Calculated properties

orthorhombic BaKBN2 (Cmcm, orthorhombic); DFT-PBE; magnetic moment: 0.00 μ_B/atom
tetragonal indium chloride InCl (P4/nmm, tetragonal); r²SCAN+rVV10; average volume per atom: 29.2 Å³/atom [expt.: InCl (P213): volume 29.56 Å³/atom (diffraction)]
orthorhombic potassium calcium hydride KCaH3 (Pnma, orthorhombic); DFT-r2SCAN; magnetic moment: 0.00 μ_B/atom
rhombohedral Ca2NBr (R-3m, rhombohedral); DFT-r2SCAN; E_form: -1.64 eV per atom
orthorhombic lithium calcium nitride LiCaN (Pnma, orthorhombic), element: Li, temperature: 600, vacancies: 2; PET-MAD corrected by r²SCAN, by classical dynamics (remark: perhaps an upper limit); log10 of the Li tracer diffusion coefficient (or its upper bound) at 600 K with 2% Li vacancies, from MD with a DFT-corrected potential: -5.57 cm²/s
trigonal lithium aluminum molybdenum nitride Li2Al2MoN4 (P3m1, trigonal); the learned potential PET-MAD, at its own relaxed structure and not DFT's; mean atomic volume of the MLFF-optimized structure: 9.52 Å³/atom; E_f (MLIP energies, MLIP-relaxed geometries): -1.021 eV per atom; MLIP energy above competing phases (MLIP-relaxed structures): 135 meV per atom
orthorhombic intermetallic BaCaSn (Pnma, orthorhombic); DFT-r2SCAN; E_form: -0.83 eV per atom
rhombohedral MgSeO3 (R-3, rhombohedral); HSE06+D3; magnetic moment: 0.00 μ_B/atom
OV⁰ (3C-SiC host, strain in %: +0.3, +0.3, 0); r²SCAN with broken-symmetry determinants; E(S=0) − E(S=1): 0.19 eV
pyrochlore Ti2Sm2O7; DFT-r2SCAN; E_form: -3.60 eV per atom
tetragonal barium silver arsenide BaAgAs (P4/nmm, tetragonal); DFT-r2SCAN; calculated density: 6.45 g/cm^3; signed distance to the hull of all other phases (positive above): 125 meV per atom; atomization energy per atom: 3.41 eV per atom
Zn MOF-74 with Ni on 1 of six sites and H on its rings; r²SCAN-D4; PH3 binding energy: 88.9 kJ mol⁻¹; CO2 binding energy: 43.9 kJ mol⁻¹; LCD: 11.4 angstrom; D_f: 11 angstrom
orthorhombic rubidium potassium niobium nitride RbKNb2N4 (Pbca, orthorhombic); DFT-r2SCAN; calculated smallest direct band-gap energy E_g,dir: 2.46 eV
orthorhombic intermetallic Zr5Ni2 (Cmmm, orthorhombic), spin polarization neglected; DFT-r2SCAN; average volume per atom: 19.6 Å³/atom
orthorhombic yttrium actinium sulfide YAcS3 (Pnma, orthorhombic); r²SCAN+rVV10; E_form: -2.52 eV per atom
Cl/Ge(111) at +1.2% strain; VASP (PBE) (remark: counted from the hydrogen-terminated face); change in surface stress: -0.680 N/m